trigonal Te, (0001) biaxial strain, ε = -2.4% / PBE+D3(BJ) / volume 30.8 Å³ per atom; vs measured: unstrained Te (P3121): volume = 34.00 Å³/atom (diffraction)
CdSiN2 (R3m), at 16 GPa / PBE+D3 (remark: without LO-TO splitting) / highest zone-center phonon 1146 cm⁻¹
KRb₃Ni₂O₄ (Amm2) / WC / largest spin moment on one atom 1.186 μB
HfNb₂N₃ (I4/mmm), uniaxial strain ε = +1% along [001] / PET-MAD-S 1.6 (machine-learned potential) / energy relative to the unstrained cell 1.169 meV/atom / uniaxial stress, positive in tension 3.389 GPa
CaSrSn₂Se₆ (Imm2) / PET-MAD-S 1.6 (machine-learned potential) / lowest optical phonon at the zone centre (negative if imaginary) -65.46 cm⁻¹
La₄Rh₃ (I-43d), (110) biaxial strain, ε = +1% / MACE-MPA-0 (machine-learned potential) / volume 26.3 Å³ per atom; vs measured: unstrained La4Rh3 (I-43d): volume = 25.70 Å³/atom (diffraction)
Mo₂SeTe₃ (P3m1) / rev-vdW-DF2 / volume 25.0 Å³ per atom
CdZn₃S₄ (P3m1), (10-10) biaxial strain, ε = -0.75% / DFT (PBE) / static dielectric constant 9.4